Calculated properties

hexagonal trilithium nitride (P6/mmm) (+2% (0001) biaxial strain) was studied in LDA, where its theoretical band gap E_g equals 1.1 eV. As measured, unstrained Li3N (hexagonal alpha-Li3N, P6/mmm) has a band gap of 2.18 eV (single crystal, optical measurement).
Within PBE, a sheet of GeSnSe4 (+1.6% biaxial strain in its plane) is found to have an IP of 6.0 eV.